Computed values

With r2SCAN+rVV10, we obtain for Ta2Cr (I4/mmm) a volume of 15.7 A^3/atom.
Calculations on CaIn2O4 (Fd-3m) with HSE06 yield a volume of 14.2 A^3/atom.
Calculations on Bi4P3S (Pm) with r2SCAN+rVV10 yield a volume of 25.3 A^3/atom.
With vdW-DF-cx, we obtain for Zr2Zn (I4/mmm) a volume of 19.8 A^3/atom.
With r2SCAN, we obtain for Ir4Cu (I4/m) a volume of 13.8 A^3/atom.
With optB88-vdW, we obtain for Th2SI2 (R-3m) a volume of 32.3 A^3/atom.
With r2SCAN+U, we obtain for SrLaFeSnO6 (Pc) a volume of 12.8 A^3/atom.
With r2SCAN+rVV10, we obtain for Pb2TeSe (R-3m) a volume of 31.4 A^3/atom.
With HSE06, we obtain for MgZn2As2 (P-3m1) a volume of 19.2 A^3/atom.
Calculations on Ca2Zr3O8 (C2/m) with r2SCAN yield a volume of 14.3 A^3/atom.
Calculations on BaSb2O(BO3)2 (P6_3/m) with r2SCAN+rVV10 yield a volume of 13.7 A^3/atom.
With r2SCAN+rVV10, we obtain for Sc5Se6 (C2/m) a volume of 21.5 A^3/atom.
Calculations on Cs2Cu2TiSe4 (P4_2/mcm) with r2SCAN+rVV10 yield a volume of 26.9 A^3/atom. In the lab, Cs2Cu2TiSe4 (P42/mcm) shows a volume of 27.08 Å³/atom (153 K, diffraction).
With r2SCAN+rVV10, we obtain for BeSO4 (I-4) a volume of 11.2 A^3/atom. In the lab, it shows a volume of 11.59 Å³/atom (diffraction).
Calculations on AgZn2AlO4 (I-42m) with r2SCAN yield a volume of 12.1 A^3/atom.
With r2SCAN+U, we obtain for Cr4Ti2O9 (Cc) a volume of 10.1 A^3/atom.
With r2SCAN, we obtain for RhBe2 (Fddd) a volume of 9.9 A^3/atom.
Calculations on ZnNi2O4 (I4_1/a) with r2SCAN+U yield a volume of 9.8 A^3/atom.
Calculations on ThFe4Co (P-6m2) with r2SCAN yield a volume of 15.2 A^3/atom.
Calculations on V6Cr5Ru (Immm) with r2SCAN yield a volume of 12.8 A^3/atom.
With r2SCAN, we obtain for Ba2PdSn3 (P6/mmm) a volume of 32.9 A^3/atom.
Calculations on MgZr(BO3)2 (R-3) with r2SCAN yield a volume of 9.9 A^3/atom.
Calculations on Li5PdZn (R3m) with r2SCAN yield a volume of 15.2 A^3/atom.
With r2SCANh, we obtain for Sr6CaSn(BO3)6 (R-3) a volume of 12.5 A^3/atom.